Calculated properties

- MgPd5Al4 (space group P4/mmm): PET-OMAD-S (machine-learned potential) formation energy from the elements -0.87 eV atom⁻¹
- AsS (space group C2/c): mBEEF (remark: doubtful: it includes the strain energy of another functional's geometry) formation energy from the elements -0.16 eV atom⁻¹; vs lab value: formation enthalpy -134.7 kJ/mol for As4S4 (298.15 K, fluorine bomb calorimetry)
- Ca4P2ClI (space group R-3m): PBEsol formation energy from the elements -1.60 eV atom⁻¹
- SrCoAl2 (space group Cmcm): MACE-MPA-0 (machine-learned potential) formation energy from the elements -0.29 eV atom⁻¹
- La5Lu3Sb8 (space group R-3m): r2SCAN formation energy from the elements -1.40 eV atom⁻¹
- Mg2MnSe3 (space group Imm2): LDA formation energy from the elements -0.80 eV atom⁻¹
- MnCo4Al2Cd (space group Pmmm): HSE06 (remark: doubtful: the cell isn't fully relaxed) formation energy from the elements -0.19 eV atom⁻¹
- HfSn3S7Se (space group R3m): MACE-MPA-0 (machine-learned potential) formation energy from the elements -0.66 eV atom⁻¹